First-principles data

DFT (LDA) run on O6PbSn2Sr [I-42m], ε_biax = -1.5% in the (100) plane finished: directionally averaged hole effective mass (harmonic mean) = 1.488 m₀
PBEsol+DMFT run on Pd3V [Pm-3m], +4.5% strain along [001], no Poisson relaxation finished: largest lasting magnetic moment of any d shell in the paramagnetic regime = 1.863 μB, largest unscreened (instantaneous) d-shell local moment = 2.513 μB, effective mass enhancement = 2.789
DFT-PBEsol run on CuAg3V4O12 [Immm] finished: calculated bandgap = 0.0 eV
HSE12 run on Ag4Hg [Immm] finished: atomic volume = 18 Å³ per atom
LDA (VWN) run on Ni7Sb [Fm-3m] finished: calculated bandgap = 0.0 eV
DFT-HSE06 run on Ag4TeO4S [P213], at 5 GPa finished: calculated Eg (direct) = 2.106 eV
PET-OMat-S (machine-learned potential) run on AuRuTa4 [P4/mmm] (remark: doubtful: it relaxed to a cell whose proportions differ from the given one's by over 8%) finished: lowest zone-center optical phonon frequency (negative if imaginary) = 38.29 1/cm
SevenNet-0 (machine-learned potential) run on MoSiV2 [Ama2] finished: Voigt–Reuss–Hill shear modulus = 60.31 GPa, VRH Young's modulus = 165.4 GPa, polycrystalline Poisson's ratio ν (Hill average) = 0.371, aggregate compressional wave velocity VP = 6.550 km/s, transverse sound velocity vt of the polycrystalline aggregate = 2.964 km/s, θD from the mean sound velocity = 416.2 K
MACE-MPA-0 (machine-learned potential) run on LaO8Ta2Y [C2] finished: formation energy = -3.4 eV atom⁻¹
MACE-MPA-0 (machine-learned potential) run on AgAlSnTe4 [I-4] (remark: without LO-TO splitting) finished: highest Γ-point phonon frequency = 281 1/cm
SevenNet-0 (machine-learned potential) run on Ag4IrCu3 [C2/m] finished: formation energy = 0.2 eV atom⁻¹
HSE06+D3 run on Se2W [P-6m2], 4 GPa finished: atomic volume = 20 Å³ per atom; vs expt.: Se2W (P63/mmc) at ambient pressure: volume 20.26 Å³/atom (diffraction)
DFT-r2SCAN run on Fe3O4 [Cmcm], 15 GPa (remark: not the ground state) finished: longest Fe–neighbour distance in the first coordination sphere = 2.101 Å, relative volume change = -5.889 %
rVV10 run on C4H20B4Cl2N2O6 [P-1], +2.4% uniaxial strain along [010] finished: atomic volume = 9 Å³ per atom
DFT-PBEsol run on AlCsSe2 [C2/c], at the lattice parameters of CsGaSe2 finished: directionally averaged hole effective mass (harmonic mean) = 1.375 m₀, Voigt–Reuss–Hill shear modulus = 7.51 GPa, VRH Young's modulus = 19.17 GPa, polycrystalline Poisson's ratio ν (Hill average) = 0.277, aggregate compressional wave velocity VP = 2.479 km/s
PET-OMat-S (machine-learned potential) run on CaCu2SSe3Si [Cm] finished: Voigt–Reuss–Hill shear modulus = 7.67 GPa, VRH Young's modulus = 21.93 GPa, polycrystalline Poisson's ratio ν (Hill average) = 0.430, aggregate compressional wave velocity VP = 3.812 km/s, transverse sound velocity vt of the polycrystalline aggregate = 1.337 km/s, θD from the mean sound velocity = 160.4 K
DFT-PBEsol run on BrCl3Cs2I2Sn [Aem2] finished: directionally averaged hole effective mass (harmonic mean) = 0.732 m₀, total energy with respect to the Fmm2-ordered phase = 4.211 meV atom⁻¹
DFT-HSE06 run on GaMg3Rh4 [P4/mmm] (remark: doubtful) finished: near-Fermi-level density of states (DOS, window half-width ≈ 0.2 eV) = 0.306 states/eV per atom
DFT-PBEsol run on Mg2O6TiZr [R3], ε_biax = +2.4% in the (11-20) plane finished: directionally averaged hole effective mass (harmonic mean) = 1.867 m₀, E_strain = 10.14 meV atom⁻¹, average in-plane normal stress (+ tensile, − compressive) = 6.327 GPa
BEEF-vdW run on Cl6CsK4Rb [C2/m] finished: me* = 0.46 m₀
DFT-HSE06 run on BaYSb [I4/mmm], on the lattice of BaYBi finished: near-Fermi-level density of states (DOS, window half-width ≈ 0.2 eV) = 0.858 states/eV per atom
HSE03 run on Mg4O8SiSn [P3m1], -2% uniaxial deformation along [1-100] finished: calculated Eg (direct) = 4.525 eV
evGW0@r²SCAN run on In5LiS4Se4 [P-42m], -1% uniaxial deformation along [110] finished: calculated bandgap = 2.4 eV
rev-vdW-DF2 run on C6NH6Br3 [P2_1/m], ε_biax = -3% in the (001) plane finished: directionally averaged hole effective mass (harmonic mean) = 1.521 m₀